| Crystal | Space group | Case | Method | Remark | Result | experiment |
|---|---|---|---|---|---|---|
| alpha-iron(III) oxide | R-3c, #167 | - | HSEsol | - | calculated band gap 3.32 eV | band gap = 2.2 eV (hematite, direct) |
| triiron phosphide (Fe3P) | I-4, #82 | - | BLYP | - | Fe spin magnetic moment m_s 2.27 Bohr magnetons | ordered moment = 1.25 μB (for Fe, neutron diffraction) |
| pyrite-type platinum diantimonide | Pa-3, #205 | - | B3LYP | - | bulk modulus 97 GPa | - |
| h-YMO | P63cm, #185 | - | r²SCAN+rVV10 | - | calculated direct band gap 0.98 eV | optical gap = 1.35 eV (powder, absorption edge) |
| cattierite (cobalt disulfide) | - | - | revTPSS | - | volume 13.7 Å³/atom | volume = 14.16 Å³/atom (295 K, diffraction) |
| perovskite potassium magnesium trifluoride | - | - | r²SCAN0 | the highest of several | longitudinal-optical (LO) phonon frequency at the Brillouin zone center 579 1/cm | - |
| cesium mercury tin selenide Cs2HgSn3Se8 | P212121, #19 | - | PBE+D3 | - | calculated band gap 0.95 eV | band gap = 1.96 eV (orthorhombic) |
| L21 Ru2MnGe | - | - | PBE+D3 | - | formation enthalpy -0.29 eV per atom | - |
| Ba2ZnSi2O7 | C2/c, #15 | - | DFT-r2SCAN | - | volume 14.9 Å³/atom | volume = 14.81 Å³/atom (293 K, diffraction) |
| L12 Pd3Sn | Pm-3m, #221 | - | r²SCAN0 | - | a-axis length 3.978 Å | a = 3.97 Å (cubic (fcc)) |
| α-magnesium bismuthide | P-3m1, #164 | - | HSE06+D3 | - | calculated band gap 0.29 eV | Mg3Bi2 (amorphous): optical gap = 0.42 eV (film, annealed at 200 K, 40.4 at.% Bi, optical absorption) |
| alpha-VIr | Cmmm, #65 | - | PET-OMat (a learned potential that was trained on PBE), at its own relaxed structure and not DFT's | - | volume 13.8 Å³/atom | volume = 13.67 Å³/atom (diffraction) |
| Mn3Sn | P63/mmc | - | PBE0 | - | formation enthalpy -0.05 eV per atom | - |
| BaFeSi4O10 | P4/ncc | - | DFT-PBEsol | - | isotropic modulus of rigidity 27.1 GPa; isotropic Young's modulus 73.6 GPa; Poisson coefficient ν in the isotropic approximation 0.360; C11 159 GPa; C12 91.6 GPa; C13 60.4 GPa | - |
| YAG (Y3Al5O12) | Ia-3d | - | r²SCAN0 | - | volume 10.7 Å³/atom | volume = 10.77 Å³/atom (293 K, diffraction) |
| manganese tantalum oxide Mn3Ta2O8 | I41/a, #88 | - | AM05 | - | Mn spin magnetic moment m_s 4.03 Bohr magnetons | - |
| NaIn(TeO3)2 | Pbca, #61 | on the r2SCAN structure | G0W0@HSE06 | - | calculated direct band gap 5.49 eV | - |
| β-pyrochlore CsOs2O6 | - | - | PBE+D3 | - | a-axis length 10.200 Å | a = 10.149 Å (β-pyrochlore) |
| cesium gadolinium zinc telluride CsGdZnTe3 | Cmcm, #63 | on the r2SCAN+rVV10 structure | r²SCAN+rVV10 with independent particles and HSE06's gap, where absorption reaches 1 per μm | - | calculated optical gap E_opt 2.31 eV | optical gap = 2.13 eV (at an unstated temperature, by optical absorption, on a single crystal) |
| rock-salt vanadium monoxide | - | - | SCAN | - | formation enthalpy -2.33 eV per atom | formation enthalpy = -100 kcal/mol (298 K) |
| tungsten tetraboride (WB4) | P63/mmc, #194 | - | vdW-DF-cx | - | formation enthalpy -0.26 eV per atom | - |
| cesium gadolinium cadmium selenide CsGdCdSe3 | Cmcm, #63 | - | r²SCANh | - | formation enthalpy -1.63 eV per atom | - |
| cubic BaSnO3 | Pm-3m | on the r2SCAN structure | AFQMC, under hydrostatic pressure | in a supercell of 10 atoms, carried to the infinite crystal by the RPA | bulk modulus 164 GPa | bulk modulus = 146 GPa (cubic, ceramic) |
| lanthanum zirconate pyrochlore | - | - | DFT (LDA) | - | C33 293 GPa; C44 97.5 GPa; C66 97.5 GPa | - |